Benchmark for NbAs2 (C2/m)

Highest zone-center phonon (calculated without LO-TO splitting): experiment: 300 cm⁻¹ (monoclinic, single crystal, 10 K, polarized Raman scattering) | calculated: N12 306.9 cm⁻¹; rev-vdW-DF2 280.8 cm⁻¹; GGA-PBEsol 293.8 cm⁻¹; PET-OMat-S (machine-learned potential) 264.3 cm⁻¹; r²SCAN 289.4 cm⁻¹; PET-OMat-S+D3(BJ) (machine-learned potential) 284.5 cm⁻¹; PET-OMAD-S (machine-learned potential) 276.1 cm⁻¹; optPBE-vdW 275.3 cm⁻¹